First-principles data

| formula | symmetry | case | method | remark | result | experiment |
|---|---|---|---|---|---|---|
| SrPb2F6 | Immm, no. 71 | - | r2SCAN+rVV10+SOC | - | V/N 16.7 Å³/atom | - |
| ordered Hf0.5Zr0.5N | C2/m, no. 12 | - | SevenNet-0 (machine-learned potential) | - | arithmetic mean of the Voigt and Reuss shear moduli 106.6 GPa; isotropic Young's modulus in the Voigt–Reuss–Hill (VRH) scheme 281.1 GPa; ν (Hill average) 0.319; longitudinal sound velocity vl (polycrystalline) 6.233 km s⁻¹; speed of sound (shear waves, polycrystal) 3.216 km s⁻¹; ΘD (elastic) 468.3 K | - |
| Al5N2PAs2 | Imm2, no. 44 | - | r²SCAN | - | cell parameter a 3.585 Å; unit-cell parameter b 18.59 Å; c lattice constant 4.930 Å; mass density 3.475 g/cc; nearest-neighbor distance averaged over all atoms 2.090 Å; mean interatomic distance between arsenic and its 4 nearest neighbouring atoms 2.389 Å | - |
| thortveitite-type Sc2Ge2O7 | - | O-site P (site 2 of 3), on 1 of 21 sublattice sites | HSE | - | cell parameter a 6.514 Å; unit-cell parameter b 8.885 Å; c lattice constant 5.002 Å; d_avg (doped site to nearest atom) 2.147 Å; volume change per atom 3.845 % | - |
| TiVO3 | P1, no. 1 | Ti-site Pt (site 3 of 4), on 1 of 8 sublattice sites | HSE | not the ground state; doubtful: it includes the strain energy of another functional's geometry | substitution energy 7.20 eV | - |
| Fe3CoAl4 | P4/mmm, no. 123 | Al-site Pb (next to 4 Co and 4 Fe), on 1 of 16 sublattice sites | PBEsol+DMFT | - | largest local d moment surviving at long times in the paramagnet 0.623 μB; largest instantaneous d-electron local moment 1.740 μB | - |
| ordered Hg0.5Zn0.5S | Pmn21, no. 31 | - | GGA-PBEsol | - | bulk modulus K 68 GPa | - |
| Ti2IrRhNi2Al2 | P-4m2 | Hf substituting for Ti, 1 in 8 | r2SCAN+SOC | - | density of states N(E) averaged over approximately EF ± 0.4 eV 0.729 states/eV per atom | - |
| MnFe2Pt | I4/mmm, no. 139 | (100) slab, 3.6 Å slab | PBEsol+SOC | not the ground state | net magnetization 2.48 Bohr magnetons per atom | - |
| Rh2NiAl | Fm-3m | (110) surface, 6.2 Å film | GGA-PBEsol | - | surface energy 2.22 J/m^2 | - |
| TaTi2C3 | P-3m1, no. 164 | C-site N (next to 3 Ta and 3 Ti), on 1 of 12 sublattice sites | GGA-PBEsol | - | density of states N(E) averaged over approximately EF ± 0.4 eV 0.267 states/eV per atom | - |
| Ga2SbBi | P-4m2, no. 115 | neutral Bi vacancy, relative to the pure elements, supercell of 32 atoms | HSE | doubtful: it includes the strain energy of another functional's geometry | formation energy 2.88 eV | - |
| Li2CaAg2P2 | R-3m | - | PET-OMat-S (machine-learned potential) | - | E_form -0.63 eV/atom | - |
| CrGeO4 | I41md, no. 109 | (110) slab, 6.6 Å slab | LDA | - | density of states N(E) averaged over approximately EF ± 0.2 eV 0.359 states/eV per atom; near-EF spin polarization 99.88 %; max. atomic spin moment ms 2.361 μB | - |
| Cu2ZnSnS4 | I-42m, no. 121 | Sn-site Lu, on 1 of 4 sublattice sites | HSE | - | computed largest spacing between adjacent energy levels near the Fermi level 1.243 eV; computed electronic gap between occupied and empty levels 0.000 eV | - |
| Hf3GaC | Cmcm, no. 63 | - | rMS-RPBEl | - | density of states N(E) averaged over approximately EF ± 0.4 eV 0.543 states/eV per atom | - |
| TaMoS2Te2 | Pm | sheet, 1 layer | HSE03 | - | density of states N(E) averaged over approximately EF ± 0.2 eV 0.399 states/eV per atom | - |
| hexagonal perovskite RbCoCl3 | P63/mmc, no. 194 | (11-20) slab, 6.9 Å slab | r2SCAN+rVV10 | doubtful: it includes the strain energy of another functional's geometry | surface energy 0.24 J/m^2 | - |
| NaCuF3 | Pnma, no. 62 | - | r²SCAN | - | max. atomic spin moment ms 0.786 μB | - |
| antifluorite Mg2Ge | Fm-3m | Zr substituting for Mg, 1 in 16 | GGA-PBEsol | doubtful | substitution energy 0.46 eV | - |
| Nb4CrSi3 | - | (101) slab, ca. 9 Å thick, outermost niobium exchanged for vanadium | HISS | - | workfunction 4.40 eV | - |
| BiSbTe2O7 | C2, no. 5 | - | G0W0+BSE | - | 589 nm refractive index with excitonic contributions included 2.211 | - |
| KCrSeTe | R3m | (11-20) surface, 3.9 Å film | r²SCAN | - | workfunction 3.85 eV | - |
| Hf3ZrC2N2 | C2/m | (010) surface, 8.1 Å film | TM | doubtful: it includes the strain energy of another functional's geometry | surface energy 3.52 J/m^2 | - |
| Zr2V3Ir | P63/mmc, no. 194 | (10-10) slab, 4.4 Å slab | GGA-PBEsol | - | surface energy 2.53 J/m^2 | - |
| Sn2PbTeO4Br2 | Amm2, no. 38 | - | B3PW91 | - | computed Eg 2.52 eV | - |
| ordered NbNiGe0.5Si0.5 | Pmc21, no. 26 | (010) slab, 21.3 Å slab | HSE | - | workfunction 4.13 eV | - |
| Zr2VN2 | C2/m, no. 12 | - | HSE | doubtful: it includes the strain energy of another functional's geometry | E_form -1.48 eV/atom | - |
| YGa3Al2 | P-3m1 | (10-10) surface, 15.7 Å film | MS0 | doubtful: it includes the strain energy of another functional's geometry | surface energy 1.19 J/m^2 | - |
| ordered Zr0.5Ti0.5MoSi2 | Pmm2, no. 25 | neutral Si vacancy (next to 3 Mo, 6 Si, 2 Ti and 1 Zr), 32-atom simulation cell | GGA-PBEsol | - | density of states N(E) averaged over approximately EF ± 0.4 eV 0.729 states/eV per atom | - |
| Mg5Al9 | R-3m, no. 166 | neutral antisite Al on the Mg sublattice (16-fold site), 56-atom simulation cell | HISS | - | density of states N(E) averaged over approximately EF ± 0.4 eV 0.344 states/eV per atom | - |
| perovskite LaZrNO2 | - | neutral O vacancy, 40-atom simulation cell | BEEF-vdW | - | computed largest spacing between adjacent energy levels near the Fermi level 1.163 eV; computed electronic gap between occupied and empty levels 0.146 eV | undoped LaZrNO2 (Pnma): band gap 2.8 eV |